Benchmark for KPrGeSe4 (P21)

### Volume
| source | value | notes |
|---|---|---|
| r2SCAN+rVV10 | 29.17 Å³/atom | calculated |
| GGA-PBE | 31.21 Å³/atom | calculated |
| r2SCAN meta-GGA | 30.21 Å³/atom | calculated |
| lab | 29.20 Å³/atom | 298 K, diffraction |